First-principles data

UNi<sub>2</sub>P<sub>2</sub> (#139) (uniaxial [110] strain of +0.75%) was studied in PBEsol+SOC, where its net magnetization equals 0.28 μB/atom.
Within BLYP, TlFeCl<sub>6</sub> (#148) (UUD spin structure) is found to have a net magnetization of 0.21 μB/atom.
Within HSE06, TlAgMnSnCl<sub>6</sub> (#146) is found to have a net magnetization of 0.50 μB/atom.
IrCuO<sub>4</sub> (#65) was studied in HISS, where its net magnetization equals 0.33 μB/atom.
Within PBEsol, PuRuB<sub>4</sub> (#65) (uniaxial [010] strain of +3%) (remark: not the ground state) is found to have a net magnetization of 0.75 μB/atom.
Within HSE06, NaEuAg<sub>2</sub>Cu<sub>2</sub>Ge<sub>4</sub> (#21) is found to have a net magnetization of 0.69 μB/atom.
Within HISS, W2FePt9 (P4/mmm) is found to have a net magnetization of 0.16 μB/atom.
CoSnBr<sub>6</sub> (#148) was studied in N12, where its net magnetization equals 0.38 μB/atom.
Co<sub>3</sub>Ir<sub>3</sub>Al<sub>5</sub>Ge (#35) was studied in r²SCAN, where its net magnetization equals 0.17 μB/atom.
Within r²SCAN, GdY<sub>3</sub>Al<sub>4</sub>O<sub>12</sub> (#6) (keeping the GdY<sub>3</sub>Sc<sub>4</sub>O<sub>12</sub> lattice) is found to have a net magnetization of 0.35 μB/atom.
Within LDA, ScFeSb (P63mc) (spins ferromagnetic) is found to have a net magnetization of 0.43 μB/atom.
Within SOGGA11, CrRu<sub>3</sub>Al<sub>2</sub> (#65) is found to have a net magnetization of 0.01 μB/atom.
RbFeF6 (R-3m) was studied in PBEsol, where its net magnetization equals 0.38 μB/atom.
Within r²SCAN, NpF<sub>4</sub> (#141) is found to have a net magnetization of 0.60 μB/atom.
Within PBEsol, Y2Mo2O7 (Fd-3m) (at 5 GPa) is found to have a net magnetization of 0.36 μB/atom.
weberite-type Gd<sub>3</sub>NbO<sub>7</sub> (#20) (at 15 GPa) was studied in PBEsol, where its net magnetization equals 1.91 μB/atom.
Within WC, CoNi<sub>2</sub>Al (#123) (keeping the CoNi<sub>2</sub>Ga lattice) is found to have a net magnetization of 0.44 μB/atom.
Gd<sub>3</sub>Pt<sub>2</sub>AuIn<sub>3</sub> (#189) was studied in v2-sregTM, where its net magnetization equals 2.39 μB/atom.
WFeNi<sub>6</sub> (#123) (at 2.5 GPa) was studied in r²SCAN, where its net magnetization equals 0.69 μB/atom.
La<sub>2</sub>NiVO<sub>6</sub> (#148) was studied in r²SCAN, where its net magnetization equals 0.10 μB/atom.
Within MS1, Nb<sub>2</sub>MoIrO<sub>8</sub> (#44) is found to have a net magnetization of 0.08 μB/atom.
Ni<sub>7</sub>Ge (#187) (ε<sub>biax</sub> = +3.6% in the (0001) plane) was studied in PBEsol+SOC, where its net magnetization equals 0.32 μB/atom.
Within PBEsol+SOC, U<sub>2</sub>TlSe<sub>6</sub> (#71) (ε<sub>biax</sub> = +2.4% in the (001) plane) is found to have a net magnetization of 0.30 μB/atom.
NiBiF5 (C2/c) (spins 90° spiral) was studied in HSE06, where its net magnetization equals 0.00 μB/atom.
Within PBEsol, MgMn<sub>6</sub>Se<sub>5</sub>Te<sub>2</sub> (#160) (keeping the MgZn<sub>6</sub>Se<sub>5</sub>Te<sub>2</sub> lattice) is found to have a net magnetization of 2.03 μB/atom.
Within HSE06, ordered Fe<sub>3</sub>Ga<sub>0.5</sub>In<sub>0.5</sub> (#123) (remark: doubtful: it relaxed to a cell whose proportions differ from the given one's by over 8%) is found to have a net magnetization of 2.22 μB/atom.
VNi<sub>2</sub>Te<sub>6</sub> (#12) (at 3 GPa) was studied in HSE12s, where its net magnetization equals 0.26 μB/atom.
Within LDA, L12-ordered CoPt<sub>3</sub> (tetrahedral magnetic structure) is found to have a net magnetization of 0.00 μB/atom. Measurements on Co0.25Pt0.75 (Pm-3m) find a saturation moment per atom of 0.7 μB.
LiEuGe<sub>2</sub> (#62) was studied in PBE+U, where its net magnetization equals 0.00 μB/atom.
Within r²SCAN, Ni<sub>9</sub>AuSb<sub>2</sub> (#123) is found to have a net magnetization of 0.12 μB/atom.
Sr<sub>2</sub>Mn<sub>2</sub>OSe<sub>2</sub>F<sub>2</sub> (#139) (collinear AFM, moments changing sign from one (101) plane to the next) was studied in BEEF-vdW, where its net magnetization equals 0.00 μB/atom.
Within PBEsol, Fe<sub>9</sub>Al<sub>8</sub>In<sub>4</sub> (#1) (ε<sub>biax</sub> = +2.25% in the (100) plane) is found to have a net magnetization of 0.76 μB/atom.